Simulation summary

At the MACE-MPA-0 (machine-learned potential) level, trigonal Hg4S3Se in No. 156 shows a lowest optical phonon frequency at Γ (imaginary shown as negative) of 13.15 cm⁻¹.

At the LDA level, monoclinic Ti5SnN6 in No. 12 (biaxial ε_∥ = +4.5%, (001) plane) shows a calculated electronic band gap of 0.00 eV.

According to PBE, hexagonal close-packed niobium (remark: without LO-TO splitting) has a top zone-centre optical mode of 238 cm⁻¹.

At the PBE level, alpha-Sn in Fd-3m shows an electronic density of states near the Fermi level (within about 0.2 eV) of 0.091 states/eV per atom, a G_H of 20.15 GPa, a Young's modulus (Voigt–Reuss–Hill average) of 50.84 GPa, an elastic stiffness coefficient c11 of 54.37 GPa, an elastic stiffness coefficient c12 of 26.07 GPa and an elastic stiffness coefficient c44 of 25.54 GPa. When it is measured, the C11 is 69 GPa (gray tin, 300 K), the C12 is 29.3 GPa (semiconducting form) and the C44 is 36.2 GPa (gray tin). When Sn (I41/amd) is measured, the shear modulus is 20.8 GPa and the Young's modulus is 55 GPa (298 K).

According to PBE0, tetragonal CdHgTe2 in No. 115 has a calculated electronic band gap of 1.10 eV.

According to PBEsol, monoclinic HfNbN2 in No. 5 has a mean atomic volume of 10.9 Å³ per atom.

According to WC, cubic indium(I) bromide in No. 221 has a calculated electronic band gap of 0.95 eV. As measured, InBr (Cmcm) has a band gap of 2.13 eV (single crystal, 2 K, wavelength-modulated absorption).

At the PBEsol level, monoclinic TaSbS5 in No. 10 shows a crystal density of 4.766 g/cm^3, an average distance from each atom to its closest neighbor of 2.429 Å, an a of 7.924 Å, a b of 4.318 Å, a unit cell dimension c of 9.429 Å and a conventional unit cell angle β of 90.41 degrees.

At the SevenNet-l3i5 (machine-learned potential) level, tetragonal Pt2P in No. 129 (remark: doubtful: it relaxed to a cell whose proportions differ from the given one's by over 8%) shows a mean atomic volume of 16.1 Å³ per atom.

At the PET-OMat-S (machine-learned potential) level, orthorhombic yttrium niobate in No. 65 shows a bulk elastic modulus of 165 GPa.

According to r2SCAN, orthorhombic B4P2AsSb in No. 25 has a lowest optical phonon frequency at Γ (imaginary shown as negative) of 141.9 cm⁻¹.

According to SevenNet-0 (machine-learned potential), Hg6PAs3 in R-3m (remark: doubtful: it relaxed to a cell whose proportions differ from the given one's by over 8%) has a lowest optical phonon frequency at Γ (imaginary shown as negative) of -108.7 cm⁻¹.

According to PBEsol, Na2H2OS in Pm has a formation energy from the elements of -1.00 eV atom⁻¹.

According to MACE-MPA-0 (machine-learned potential), orthorhombic Al3P2As in No. 44 has an elastic Debye temperature θ_D of 465.0 K.

According to PBE, trigonal Ga3Al5As8 in No. 156 (biaxial ε_∥ = -1.2%, (11-20) plane) has a mean atomic volume of 23.3 Å³ per atom.

At the HSEsol level, Nb4Te3 in R-3m shows a calculated electronic band gap of 0.00 eV.

According to PET-MAD-S 1.6+D3(BJ) (machine-learned potential), Cs2SnPbCl6 in P4/mmm (-1% biaxial strain in the (001) plane) has an E_strained − E_unstrained of 1.393 meV per atom and an avg. in-plane stress (+ = tension) of -0.660 GPa.

According to PET-OMAD-S (machine-learned potential), tetragonal GaAlN2 in No. 123 has a mean atomic volume of 8.9 Å³ per atom.

According to PBE, rhombohedral GaAlO3 in No. 146 has a crystal density of 5.105 g/cm^3, an average distance from each atom to its closest neighbor of 1.904 Å, an a of 4.939 Å and a unit cell dimension c of 26.74 Å.

At the SCAN level, rock-salt scandium nitride ([110] axis strained uniaxially by +2.4%) shows an E_strained − E_unstrained of 6.312 meV per atom and a uniaxial tensile stress (negative in compression) of 8.778 GPa.

At the PBEsol level, monoclinic Hf2VN3 in No. 10 (biaxial ε_∥ = -2.4%, (001) plane) shows a magnetic moment per atom of 0.18 μB per atom.

According to r2SCAN+rVV10, TaWSe4 in P-6m2 has a mean atomic volume of 21.5 Å³ per atom.

At the HSE06@PBE level, monoclinic Mg3ZnS4 in No. 12 ((010) in-plane biaxial strain of +2.4%, no out-of-plane cell relaxation) shows a calculated electronic band gap of 2.53 eV.

According to PBEsol, monoclinic Al4PAs3 in No. 6 (remark: doubtful) has an electron effective mass of 0.29 m₀.

At the PBE level, MgHgF4 in Cmmm (-1.6% biaxial strain in the (100) plane) shows a longest Mg bond length in the first coordination shell of 2.061 Å and a strain perpendicular to the (100) plane of 0.966 %.

According to PET-OMat-S (machine-learned potential), cubic SiSn in No. 225 has an energy relative to the P-3m1 phase of 117.8 meV per atom.

According to LDA, Ti2C in Fd-3m (+1% biaxial strain in the (001) plane, other dimensions held) has an electronic density of states near the Fermi level (within about 0.4 eV) of 0.529 states/eV per atom.

At the PBE level, monoclinic Pt8Ge3Si5 in No. 6 (biaxial ε_∥ = +0.5%, (001) plane) shows a calculated electronic band gap of 0.00 eV.

According to PBE+D4, rhombohedral Sb2SeTe2 in No. 160 ((0001) in-plane biaxial strain of +1.6%, no out-of-plane cell relaxation) has an E_strained − E_unstrained of 5.177 meV per atom and an avg. in-plane stress (+ = tension) of 1.648 GPa.

According to PBEsol, orthorhombic In3AuP4 in No. 47 (same cell size and shape as In3GaP4) has an electronic density of states near the Fermi level (within about 0.2 eV) of 0.377 states/eV per atom.

According to PBE, tetragonal EuGa4 in No. 139 (biaxial ε_∥ = +4.5%, (001) plane) has a strain perpendicular to the (001) plane of -3.742 %.

At the PET-OMat-S (machine-learned potential) level, K5CuSe3 in P-62m (-0.75% biaxial strain in the (0001) plane) shows a mean atomic volume of 35.9 Å³ per atom.